- TaWCo6 [P-6m2]: SevenNet-l3i5 (machine-learned potential) stiffness matrix element C44 60.55 GPa
- WTe2 (tungsten(IV) telluride), selenium at the tellurium position in a sheet, 1 in every 24 substituted: HSEsol calculated widest band gap in the vicinity of the Fermi level 1.753 eV, calculated energy separation between the highest filled and lowest empty states 1.753 eV
- Ag (metallic silver) [R-3m], (10-11) surface plane, t_film = 7.4 Å: DFT (LDA) density of states N(E) averaged over approximately E_F ± 0.2 eV 0.284 states/eV per atom
- NaLuO2 [I41/amd], (001) surface plane, t_film = 10.1 Å: PBE0@PBE calculated E_g^dir 5.176 eV
- ReSSe [P-3m1], sheet, 4 layers: PBE+D3(BJ) average nearest-neighbor distance ⟨d_NN⟩ 2.437 angstrom, vertical height h between the lowest and highest atoms 22.53 angstrom, mean interlayer d-spacing 6.331 angstrom
- BaPbSn2O6 [I-42m], (100) surface, 8.8 Å film: DFT (PBE) surface energy γ 0.9 J m-2
- Zn4SeS2Te [Amm2]: DFT (PBEsol) enthalpy of formation -0.6 eV per atom
- YScAl3N5 [Cm]: revTPSS hole eff. mass (directional harmonic avg.) 0.559 mₑ
- tetragonal SrTiO3 [I4/mcm]: r2SCAN+D3(BJ)-ATM calculated E_g^dir 2.330 eV; vs measured: band gap 3.26 eV (perovskite, single crystal, 3 K, optical absorption)
- zinc-blende InP [F-43m], (110) surface, 6.2 Å film: DFT (r2SCAN) ionisation energy 5.4 eV; vs measured: ionisation energy 5.85 eV ((110) face, photoemission)
- BiSb3Se2Te4, neutral selenium vacancy (next to 1 Bi and 5 Sb) in a sheet, supercell of 20 atoms: PBE+D3 ionisation energy 4.4 eV
- rock-salt LiCl [Fm-3m]: DFT (r2SCAN) ⟨ε_∞⟩ 2.830, orientationally averaged refractive index in the long-wavelength limit 1.682, Δn (n_e − n_o) 0.000; vs measured: electronic permittivity 2.75, refractive index 1.662 (at 589 nm, 298 K)